Computed values

r2SCAN run on Nb4Al3 in I4/mmm, (001)-plane biaxial strain: +1.5% finished: density of states within about 0.2 eV of the Fermi level = 0.857 states/eV per atom, energy relative to the unstrained cell = 6.000 meV/atom, mean in-plane stress, positive in tension = 3.884 GPa
HSE06 run on Li2KICl2 in I-42m, on the lattice of Li2TlICl2 finished: electron effective mass = 0.41 electron masses
HSE06 run on CdSn3S3Se in R3m, on the lattice of CdPb3S3Se finished: calculated smallest direct gap = 1.027 eV
SG4 run on Hg3MgSTe3 in R3m finished: volume = 31.9 Å³ per atom
PBEsol run on La2O3 in Pnma finished: shear modulus (Hill average) = 45.19 GPa, Young's modulus (Hill average) = 118.8 GPa, Poisson's ratio (Hill average) = 0.315, longitudinal speed of sound in a polycrystal = 4.876 km/s, transverse speed of sound in a polycrystal = 2.535 km/s
HSE06 run on PbBPO5 in P3121, (10-10)-plane biaxial strain: -1.2% finished: calculated smallest direct gap = 6.227 eV, median energy of the optical transitions = 11.64 eV
PBEsol run on SmMn2Ge2 in I4/mmm finished: magnetic moment = 1.92 μB per atom; vs measured: saturation moment per atom = 0.68 μB (powder, 1.5 K, magnetisation to 7 T)
r2SCAN run on Mg2Hg2BeZn3S8 in Pm finished: onset of strong absorption (10 per μm) = 3.257 eV, reflectance at 589 nm = 19.08 %, refractive index at 589 nm = 2.540, extinction coefficient at 589 nm = 0.153, refractive index at 193 nm = 2.594, extinction coefficient at 193 nm = 1.414
r2SCAN+D4 run on C6H10O3 in P32 finished: volume = 8.4 Å³ per atom; vs measured: volume = 8.81 Å³/atom (180 K, diffraction)
LAK run on Sr2TeSe2 in I4/mmm, at p = 1 GPa finished: volume = 31.4 Å³ per atom
HSE06 run on Ga3AlN2As2 in P3m1 finished: calculated band gap = 0.00 eV
HSE06 run on CsCd4Bi3 in P4/mmm finished: density of states within about 0.2 eV of the Fermi level = 0.093 states/eV per atom
PET-MAD-S 1.6 (machine-learned potential) run on Cs2ScAgH6 in Fm-3m (remark: without LO-TO splitting) finished: highest zone-center phonon = 1160 cm⁻¹
r2SCAN run on Ba4Mg4AlGa3 in I4mm, +1.5% strain along the [110] axis, no transverse cell relaxation finished: calculated band gap = 0.00 eV
r2SCAN+rVV10 run on Mg2Au5P2 in P4/mmm, same cell size and shape as Mg2Pd5P2 finished: calculated band gap = 0.00 eV
SevenNet-l3i5 (machine-learned potential) run on Mg6CuGa2 in P-62m finished: bulk modulus = 47 GPa